| Formula | Symmetry | System | Theory | Remark | Result | experiment |
|---|---|---|---|---|---|---|
| ordered Si0.75Ge0.25 | P-4m2, No. 115 | - | r2SCAN meta-GGA | - | volume 20.7 A^3/atom | - |
| ordered CdS0.2Te0.8(11-20) slab | R3m, No. 160 | 9.2-Å-thick slab | SCAN | - | conduction band minimum below the vacuum level 4.04 eV | - |
| TaVTi2O8 | Immm | - | DFT (PBEsol) | - | net spin moment 0.17 μ_B/atom | - |
| baddeleyite-type TiO2 | - | - | DFT (PBE) | - | formation energy from the elements -3.01 eV atom⁻¹ | TiO2 (phase not stated): formation enthalpy = -938.7 kJ/mol (298 K) |
| Ru2Rh | C2/c, No. 15 | - | DFT-LDA | - | volume 13.1 A^3/atom | - |
| CoCuSi2 | - | slab cut parallel to the (010) plane, ~12 Å thick, indexed on the ordered crystal's axes, outermost Cu replaced by Pd | DFT-LDA | - | work function 4.58 eV | - |
| ordered Zr0.5Ti0.5O2(0 1 0) slab | P21212, No. 18 | 10.3-Å-thick slab | DFT (PBE) | - | conduction band minimum below the vacuum level 3.80 eV | - |
| H2CdGeO4 | Pm, No. 6 | - | HSE06 hybrid DFT | - | calculated widest gap in the density of states around EF 3.144 eV; calculated energy gap between occupied and unoccupied states 3.144 eV | - |
| In2AlAs3(0 1 0) slab | Imm2, No. 44 | 12.6-Å-thick slab | WC | - | E_vac − E_VBM 4.93 eV | - |
| thortveitite-type Mg2As2O7 | - | Bi on the As site (Bi_As), 1 out of 6 | DFT (PBE) | - | substitution energy 2.90 eV | - |
| Ta3NbS8 | Pmm2 | neutral Ta vacancy (site 3 of 3), 24-atom cell, from the pure elements | PBE+D3(BJ) | - | formation enthalpy 5.68 eV | - |
| Ti3IrSi4 | Pm, No. 6 | neutral vacancy on the Si sublattice (V_Si) (site 4 of 4), 32-atom simulation cell | r2SCAN meta-GGA | - | density of electronic states g(E) within roughly 0.4 eV on either side of the Fermi level 0.554 states/eV per atom | - |
| Ag3Al4 | I4/mmm | Au substituting for Ag (next to 12 Ag), 16.7% Au | r2SCAN+rVV10 | doubtful | density of electronic states g(E) within roughly 0.4 eV on either side of the Fermi level 0.285 states/eV per atom | - |
| CsMgCl3 | P63/mmc, No. 194 | - | PBE0@PBE | - | calculated minimum direct band gap 7.529 eV | band gap = 8.5 eV |
| CaCdBr4 | P2/m | sheet, 2 layers | HSE06@PBE | - | calculated energy band gap 4.36 eV | - |
| ZnTe(1 1 0) slab | - | 10.7-Å-thick slab | Stillinger-Weber (force field) | - | γ_surf 0.72 J m⁻² | surface energy = 0.56 J/m² ((110) face, fracture energy, fracture experiments) |
| PdPt2Ni | Pmmm | (110) surface, 8.9 Å film | DFT (PBE) | - | mean NN distance 2.666 Å; slab thickness d between the centres of the outermost atoms 6.856 Å; minimum interatomic distance 2.622 Å | - |
| ordered Cs0.875K0.125F | Fm-3m, No. 225 | - | PET-MAD-S 1.6+D3(BJ) (machine-learned potential) | - | volume 25.8 A^3/atom | - |
| PtCu5 | P-3m1, No. 164 | - | SevenNet-l3i5 (machine-learned potential) | - | volume 12.8 A^3/atom | - |
| Ba3Ac | P63/mmc | neutral Ba vacancy, 24-atom cell, Ba-rich | r2SCAN meta-GGA | - | formation enthalpy 1.19 eV | - |
| Bi2InSbTe6 | Cm, No. 8 | 2D sheet, 2L | HSE06 hybrid DFT | doubtful | conduction band minimum below the vacuum level 4.39 eV | - |
| TaWSe4 | C2/m, No. 12 | 2D sheet, 1L | PBE+D3(BJ) | - | energy of cleavage 0.61 J m⁻² | - |
| Ta2CoNiSi2 | R3m, No. 160 | neutral Ni on the Si site (Ni_Si) (next to 3 Co and 1 Ni), 24-atom simulation cell | DFT (PBE) | - | density of electronic states g(E) within roughly 0.4 eV on either side of the Fermi level 0.154 states/eV per atom | - |
| ordered WNbAs0.5P1.5 | Fmm2, No. 42 | neutral W on the Nb site (W_Nb), 24-atom supercell, referenced to the pure elements | SevenNet-0 (machine-learned potential) | - | formation enthalpy 1.03 eV | - |